CaSr$_{5}$Sb$_{4}$ [C2/m, #12] / r²SCAN+rVV10 (remark: has imaginary modes; may be too low, without LO-TO splitting) / phonon cutoff frequency: 181 cm-1
Pb$_{3}$P$_{2}$O$_{8}$ [C2/c, #15] / DFT-r2SCAN / phonon cutoff frequency: 1100 cm-1 / maximum longitudinal phonon frequency at the Gamma point: 1100 cm-1 / centroid of the phonon DOS: 395 cm-1 / Debye temp. (from avg. phonon frequency): 757 K / width of the widest forbidden frequency range between phonon bands: 316 cm-1 / E$_{ZPE}$: 73.4 meV/atom
perovskite VTmO$_{3}$ / r²SCAN+U / phonon cutoff frequency: 710 cm-1 / maximum longitudinal phonon frequency at the Gamma point: 710 cm-1 / centroid of the phonon DOS: 351 cm-1 / Debye temp. (from avg. phonon frequency): 673 K / width of the widest forbidden frequency range between phonon bands: 79 cm-1 / E$_{ZPE}$: 65.3 meV/atom
Ca$_{10}$P$_{6}$O$_{24}$Te [P$\bar{3}$, #147] / DFT-r2SCAN / phonon cutoff frequency: 1140 cm-1 / maximum longitudinal phonon frequency at the Gamma point: 1140 cm-1 / centroid of the phonon DOS: 433 cm-1 / Debye temp. (from avg. phonon frequency): 831 K / width of the widest forbidden frequency range between phonon bands: 329 cm-1 / E$_{ZPE}$: 80.6 meV/atom
CuCr4GeS8 [F-43m] / DFT-r2SCAN / phonon cutoff frequency: 380 cm-1 / centroid of the phonon DOS: 240 cm-1 / Debye temp. (from avg. phonon frequency): 460 K / width of the widest forbidden frequency range between phonon bands: 0 cm-1 / E$_{ZPE}$: 44.6 meV/atom / c$_{V}$(298 K): 0.515 J/g·K
BeKP$_{3}$O$_{9}$ [P2$_{1}$2$_{1}$2$_{1}$, #19] / DFT-r2SCAN / phonon cutoff frequency: 1381 cm-1 / maximum longitudinal phonon frequency at the Gamma point: 1381 cm-1 / centroid of the phonon DOS: 540 cm-1 / Debye temp. (from avg. phonon frequency): 1036 K / width of the widest forbidden frequency range between phonon bands: 82 cm-1 / E$_{ZPE}$: 100.5 meV/atom
IrF4 [Fdd2] / DFT-r2SCAN / phonon cutoff frequency: 703 cm-1 / maximum longitudinal phonon frequency at the Gamma point: 703 cm-1 / centroid of the phonon DOS: 314 cm-1 / Debye temp. (from avg. phonon frequency): 602 K / width of the widest forbidden frequency range between phonon bands: 98 cm-1 / E$_{ZPE}$: 58.4 meV/atom
Cu$_{3}$AsF$_{12}$ [Im$\bar{3}$m, #229] / DFT-r2SCAN (remark: has imaginary modes; may be too low, without LO-TO splitting) / phonon cutoff frequency: 699 cm-1
zinc-blende BePo / DFT-r2SCAN / phonon cutoff frequency: 503 cm-1 / maximum longitudinal phonon frequency at the Gamma point: 459 cm-1 / centroid of the phonon DOS: 247 cm-1 / Debye temp. (from avg. phonon frequency): 474 K / width of the widest forbidden frequency range between phonon bands: 260 cm-1 / E$_{ZPE}$: 46.0 meV/atom
SnSe$_{2}$ [R$\bar{3}$m, #166] / r²SCAN+rVV10 / phonon cutoff frequency: 261 cm-1 / maximum longitudinal phonon frequency at the Gamma point: 260 cm-1 / centroid of the phonon DOS: 137 cm-1 / Debye temp. (from avg. phonon frequency): 264 K / width of the widest forbidden frequency range between phonon bands: 0 cm-1 / E$_{ZPE}$: 25.6 meV/atom; vs experiment: SnSe2 (1T, CdI2-type, P-3m1): Debye temperature 180 K (powder, calorimetric, low-temperature heat capacity)
Hf6Pt7Al16 [Fm-3m] / DFT-r2SCAN / phonon cutoff frequency: 417 cm-1 / centroid of the phonon DOS: 215 cm-1 / Debye temp. (from avg. phonon frequency): 412 K / width of the widest forbidden frequency range between phonon bands: 58 cm-1 / E$_{ZPE}$: 40.0 meV/atom / c$_{V}$(298 K): 0.227 J/g·K
SbTeSe [C2/m] / r²SCAN+rVV10 (remark: may be too low, without LO-TO splitting) / phonon cutoff frequency: 232 cm-1